hexagonal Cr$_3$Ge [P6$_3$/mmc, #194] / PET-OMat-S (machine-learned potential) / atomic volume: 12.3 Å³ per atom
tetragonal LaCuAuGa$_2$ [I$\bar{4}$m2, #119] / DFT (r2SCAN) / atomic volume: 19.7 Å³ per atom
orthorhombic Ag$_3$Sn / DFT (r2SCAN) / atomic volume: 18.8 Å³ per atom; vs observed: volume = 18.49 Å³/atom (diffraction)
trigonal CaSn$_2$Se$_3$ [P$\bar{3}$m1, #164] / hybrid DFT (HSE06) / atomic volume: 27.3 Å³ per atom
rhombohedral MgHf$_2$C [R$\bar{3}$m, #166] / DFT-PBEsol / atomic volume: 17.6 Å³ per atom
cubic MnTe (manganese telluride) [Fm$\bar{3}$m, #225] / TM (remark: not the ground state) / atomic volume: 22.9 Å³ per atom; vs observed: MnTe (P63/mmc): volume = 26.62 Å³/atom (diffraction)
monoclinic Sc$_2$AlGaN$_4$ [Pm, #6], 1:1 superlattice / DFT (r2SCAN) / atomic volume: 12.5 Å³ per atom
orthorhombic Ru$_2$Ge [Pnma, #62] / r²SCAN+D3(BJ) / atomic volume: 13.6 Å³ per atom
rhombohedral Ti$_2$Co$_3$Ir$_3$ [R$\bar{3}$m, #166], 2:2 superlattice / DFT-PBEsol / atomic volume: 12.8 Å³ per atom
TiZnGa [P63/mmc] / hybrid DFT (HSE06) / atomic volume: 15.2 Å³ per atom
Pt2Si [I4/mmm] / DFT (r2SCAN) / atomic volume: 15.5 Å³ per atom; vs observed: volume = 15.49 Å³/atom (diffraction)
NaCl-type indium monoselenide / MACE-MPA-0 (machine-learned potential) / atomic volume: 26.5 Å³ per atom
monoclinic SiGe [P2$_1$, #4], 4:4 superlattice / Tersoff (force field) / atomic volume: 20.4 Å³ per atom
tetragonal TaNbAl$_6$ [P4/nmm, #129], 2:2 superlattice / DFT (r2SCAN) / atomic volume: 15.7 Å³ per atom
orthorhombic MnFe$_3$Co$_3$Pt [Pmm2, #25], 1:1 superlattice / DFT-PBEsol / atomic volume: 11.6 Å³ per atom
KAuCl4 [C2/c] / hybrid DFT (HSE06) / atomic volume: 29.9 Å³ per atom; vs observed: KAuCl4 (P21/c): volume = 27.61 Å³/atom (diffraction)
orthorhombic LaZrScSi [Amm2, #38], 1:1 superlattice / PET-MAD-S 1.6 (machine-learned potential) / atomic volume: 24.8 Å³ per atom
A15 trimolybdenum silicide [Pm$\bar{3}$n, #223] / DFT (r2SCAN) / atomic volume: 14.6 Å³ per atom; vs observed: volume = 14.61 Å³/atom (diffraction)
monoclinic FePtCo$_2$Pd$_8$ [Pm, #6] / DFT-PBEsol / atomic volume: 13.8 Å³ per atom
orthorhombic Sc$_2$Zr$_3$Ti$_3$P$_4$ [Pmn2$_1$, #31], 2:2 superlattice / DFT-PBEsol / atomic volume: 16.5 Å³ per atom
Pd4Ag2AlGa [Pmmm], 2 + 2 superlattice / DFT-PBEsol / atomic volume: 14.8 Å³ per atom
trigonal Cs$_3$Rb$_3$TeSe$_5$ [P31m, #157], 2:2 superlattice / DFT-PBEsol / atomic volume: 41.7 Å³ per atom
RbScSe2 [R3m] / hybrid DFT (HSE06) / atomic volume: 27.7 Å³ per atom
rhombohedral AuIn$_4$Sb [R$\bar{3}$m, #166] / PET-OMat-S (machine-learned potential) / atomic volume: 28.8 Å³ per atom